Calculated properties

NaCaP (space group F-43m, #216) / r2SCAN0 / static dielectric constant 8.8
YCu3Te3 (space group R-3) / DFT (r2SCAN) / static dielectric constant 18.7
GaSiTe (space group R-3m, #166) / r2SCAN+D4 / static dielectric constant 10.5
orthorhombic Bi2SiO5 (space group Cmc21, #36) / PBE0 / static dielectric constant 34.2 [experimental value: static permittivity 30 (orthorhombic)]
CuZn2GaS4 (space group I-4, #82) / DFT (r2SCAN) / static dielectric constant 9.0
Mg3ZnS4 (space group P-43m, #215) / DFT (r2SCAN) / static dielectric constant 6.8
K2NaInP2 (space group Ibam) / hybrid DFT (HSE06) / static dielectric constant 12.2
CaHoV2O6 (space group P21, #4) / r2SCAN+U, with HSE06's ε∞ / static dielectric constant 24.4
Li2Zr12O25 (space group P1, #1) / hybrid DFT (HSE06) / static dielectric constant 13.0
α-B2O3 / DFT (r2SCAN) / static dielectric constant 4.9 [experimental value: B2O3 (amorphous): static permittivity 3.2 (trace sodium oxide impurity)]
Mg2Ge3O8 (space group C2/m, #12) / DFT (r2SCAN) / static dielectric constant 9.4
AgAl3As2Te2 (space group P-4m2, #115) / DFT (r2SCAN) / static dielectric constant 9.9
Sn3O4 (space group P42/mbc, #135) / DFT (r2SCAN) / static dielectric constant 13.0
Pb3O4 (space group Pbam) / DFT (r2SCAN) / static dielectric constant 22.9 [experimental value: Pb3O4 (P42/mbc): static permittivity 20 (powder, 300 K, dielectric measurement)]
Bi24O33(PO4)2 (space group P222, #16) / DFT (r2SCAN) / static dielectric constant 46.1
Rb2AgTaS4 (space group Fddd) / HSEsol / static dielectric constant 7.3